Crystal	Space group	System	Method	Remark	Vacuum work function [eV]	expt.
(100) ThCr2Si2-type ScCo₂Si₂ surface	-	5.6 Å film	GGA-PBE	-	4.46	-
(010) MgYRu surface	#63	4.5 Å film	GGA-PBE	-	3.44	-
B2 NiMn	Pm-3m	(110) surface, 4.1 Å film	revPBE	-	4.13	-
MoSeTe	#6	2D slab, 1 layer	PBE+D3(BJ)	-	4.58	-
ordered Ta₀.₂₅Nb₀.₇₅S₂	-	2D slab	GGA-PBEsol	-	6.10	-
(001) B20 MnSi surface	-	6.8 Å film	PW91	-	4.33	-
Ni2Cu3	Immm	(001) surface, 12.4 Å film	vdW-DF-C09	-	4.76	-
(101̄0) C14 Laves phase CaLi₂ surface	-	10.6 Å film	r²SCAN	-	2.81	-
(001) CaGe surface	#63	7.9 Å film	LDA	-	3.75	-
(100) TaW₅ surface	#10	5.5 Å film	optB88-vdW	-	4.38	-
(010) TiVO₄ surface	#65	9.8 Å film	LDA	-	5.43	-
IrCuAl2	Cmme	(110) surface, 4.3 Å film	r²SCAN	-	4.75	-
HfZrTiN3	Imm2	(010) surface, 4.4 Å film	GGA-PBEsol	-	2.65	-
Nb4N5	I4/m	(001) surface, 8.6 Å film	GGA-PBE	-	3.29	-
(100) PdNiSi₂ surface	#31	5.1 Å film	GGA-PBE	-	4.36	-
(100) Hf₃Si₂ surface	#127	3.5 Å film	r²SCAN	-	3.84	-
(110) Ti₃CoPd₂Ge₃ surface	#38	3.5 Å film	r²SCAN	-	4.24	-
InSb	-	thin (100)-oriented layer, about 12 Å thick	LDA	-	4.63	-
HfTiS2Se2	Cm	sheet, 2 layers	GGA-PBE	doubtful	5.49	-
monoclinic CoGe	C2/m	(110) surface, 3.6 Å film	RPBE	doubtful	4.42	-
FeSe	P4/nmm	sheet, 1 layer	GGA-PBEsol	doubtful	4.37	FeSe (P4/nmm): work function 5.05 eV (on the (001) face, by laser photoemission, on a cleaved crystal)
(010) NiGe surface	#59	5.0 Å film	r²SCAN	-	4.41	-
MoSi₂	-	thin (001)-oriented layer, about 8 Å thick, with Ge for the outermost Si	GGA-PBE	-	4.42	-
NiFe	-	thin (110)-oriented layer, about 9 Å thick ({100} on the underlying cubic axes), with Cu for the outermost Fe	LDA	-	4.76	-
TiTaS₂Te₂	#12	2D slab, 2 layers	PBE+D3(BJ)	-	4.68	-
Al	-	(11-20) film, about 10 Å thick	RPBE	-	3.99	-
ScHfSi	P63/mmc	(11-20) surface, 9.3 Å film	RPBE	-	3.05	-
(010) orthorhombic PdSi surface	-	3.5 Å film	GGA-PBEsol	-	4.66	-
(110) RuNi₂Si₆ surface	#71	9.5 Å film	GGA-PBE	-	5.02	-
HfTaSe₂Te₂	#6	2D slab, 1 layer	rev-vdW-DF2	doubtful	4.56	-
HfSnTe₂Se₂	-	2D slab	LDA	doubtful	5.68	-
(110) beta-Sn surface	#141	4.2 Å film	WC	-	4.47	Sn (white tin, I41/amd): work function 4.4 eV